Mn3(AsO4)2 (P21/c): theory against experiment

Volume. Calculations give 13.17 Å³/atom with HSE and 13.09 Å³/atom with r2SCAN+U. Experiment gives 13.01 Å³/atom (293 K, diffraction).